Computed values

* Cu3 Sc3 Se8 Si1 in P-4, under biaxial strain of -3.6% in the (001) plane: r2SCAN+SOC volume 24.1 Å³ per atom
* Al2 Pd1 Pt1 in P4/mmm: r2SCAN+rVV10 volume 14.2 Å³ per atom
* Al2 Bi3 Ga1 in Imm2: PET-OMat-S (machine-learned potential) formation energy 0.09 eV per atom
* As1 Li1 Ru1 Ti1 in F-43m: M08-SO calculated band gap 4.08 eV
* zircon-type ScVO4 in I41/amd: PET-OMAD-S (machine-learned potential) bulk modulus 152 GPa; vs measured: bulk modulus = 178 GPa (zircon, 300 K, high-pressure powder XRD)
* Ag1 Au1 La1 Pd1 in R3m: r2SCAN meta-GGA resistivity times mean free path, ρλ (in the basal plane) 15.12 10⁻¹⁶ Ω m², resistivity times mean free path, ρλ (along c) 33.31 10⁻¹⁶ Ω m²
* Bi4 P2 S3 in P-3m1: rVV10 (remark: doubtful) hole mass (harmonic mean over directions) 0.410 m_e
* 4H-Ag in P63/mmc, +2% biaxial strain in the (0001) plane: HSE06 hybrid DFT volume 18.2 Å³ per atom; vs measured: unstrained Ag (P63/mmc): volume = 18.04 Å³/atom (diffraction)
* Hf1 Si2 Ta3 in Fmm2: BEEF-vdW density of states within about 0.2 eV of the Fermi level 0.576 states/eV per atom
* Mn1 Ni1 Rh1 Ta1 in I-4m2: PBEsol+DMFT largest lasting moment of a d shell in the paramagnet 2.551 μB, largest instantaneous moment of a d shell 2.982 μB
* Pt1 V5 in Cmmm: HSE06 hybrid DFT volume 13.2 Å³ per atom
* C1 Li1 Ni1 Rh2 in P4/mmm: GGA-PBEsol formation energy -0.07 eV per atom